First-principles data

Calculations on Rh₃CoAs₄P₄ [P1] with r²SCAN yield a formation energy of -0.60 eV/atom.
With HSE06, we obtain for a (100) surface slab of Ni₅Pd₇ (t ≈ 11 Å, outermost Ni atoms replaced with Cu) (remark: doubtful) a work function of 4.70 eV.
Calculations on YPo [Fm3̄m] with PBEsol yield a volume of 30.6 Å³/atom. Experiment gives YPo (Fm-3m) a volume of 30.53 Å³/atom (diffraction).
Calculations on Sr4Ni4Sn2Si3Ge3 [Cm] with r²SCAN yield a formation energy of -0.51 eV/atom.
Calculations on the (0001) face of Pt₆Y₂P [R3̄m] (17.0 Å slab) with HSE06 yield a work function of 4.72 eV.
Calculations on AlFeRuTa [F4̄3m] with PBEsol+DMFT yield a largest lasting moment of a d shell in the paramagnet of 0.033 μB and a largest instantaneous moment of a d shell of 1.642 μB.
With MACE-MPA-0 (machine-learned potential), we obtain for Al₅Ni₄Ru [C2/m] a volume of 12.4 Å³/atom.
With r²SCAN, we obtain for a neutral B self-interstitial in Rh₆Sc₂B [Fm3̄m] (36-atom supercell, elemental reference states) a formation energy of 0.28 eV.
Calculations on the (100) face of RbHS [Cmcm] (12.2 Å slab) with r²SCAN+D4 yield an electron affinity of 0.97 eV.
With EAM (force field), we obtain for MoTi₄ [P2₁/m] (remark: doubtful: it relaxed to a cell whose proportions differ from the given one's by over 8%) a volume of 17.3 Å³/atom.
Calculations on the (0001) face of 9R Li [R3̄m] (22.3 Å slab) with TASK yield a density of states within about 0.2 eV of the Fermi level of 0.440 states/eV per atom.
With LAK, we obtain for Mg₆Ba₂Si₃ [P6̄2m] a density of states within about 0.4 eV of the Fermi level of 0.338 states/eV per atom.
With r²SCAN, we obtain for Ga₃V [I4/mmm] a theoretical band gap of 0.00 eV.
With PBEsol, we obtain for Pr₂S₂Te [I4/mmm] a lattice constant a of 4.417 Å, a lattice constant c of 13.67 Å, a density of 5.895 g/cm³, a mean distance to the nearest neighbour of 2.883 Å and a mean distance from S to its 4 nearest neighbours of 2.693 Å.
With PBEsol, we obtain for Pb5Sn3SeTe7 [R3m] a formation energy of -0.36 eV/atom.
With r²SCAN+D3(BJ)+SOC, we obtain for Hf substituting for Sc in L12 ScIr3 [Pm-3m] (1 in 8) (remark: doubtful: it includes the strain energy of another functional's geometry) a substitution energy of -0.60 eV.
With PBEsol, we obtain for a neutral Cu antisite on the Mg site in Cu₃Pd₃Mg₂ [Pmmm] (32-atom supercell, elemental reference states) a formation energy of 1.21 eV.
Calculations on a neutral Ti vacancy in TiNb2Sn [P42/mmc] (32-atom cell, from the pure elements) with r²SCAN+SOC (remark: doubtful: it includes the strain energy of another functional's geometry) yield a formation energy of 2.11 eV.
With PBEsol, we obtain for In on the Si site (site 1 of 3) in Pt₃FeY₂Si₄ [C222] (1-in-12 replacement) (remark: doubtful: the average over energy may be far from the value at the Fermi level itself, and can even change the other way) a density of states within about 0.4 eV of the Fermi level of 0.463 states/eV per atom.
With PBEsol, we obtain for Pb₂Co₃Ir₃Mn₃Si [Imm2] a mean distance from Si to its 8 nearest neighbours of 2.472 Å.
Calculations on As substituting for Si in IrPtSi [F-43m] (1 in 8) with vdW-DF3-opt1 yield a density of states within about 0.4 eV of the Fermi level of 0.298 states/eV per atom.
With PBEsol, we obtain for Ni₄Co₂Fe₆Mn₃ [P1̄] (remark: doubtful) a density of 9.151 g/cm³, a mean distance to the nearest neighbour of 2.428 Å, a lattice constant a of 4.223 Å, a lattice constant b of 4.224 Å, a lattice constant c of 10.11 Å and a mean distance from Co to its 12 nearest neighbours of 2.449 Å.
Calculations on the (110) face of Cr₄W₃V [P4/mmm] (10.5 Å slab) with SevenNet-l3i5 (machine-learned potential) yield a surface energy of 3.50 J/m2.
Calculations on the (010) face of BiAgSrSe₃ [P2₁/m] (10.4 Å slab) with HISS+SOC yield an electron affinity of 4.13 eV.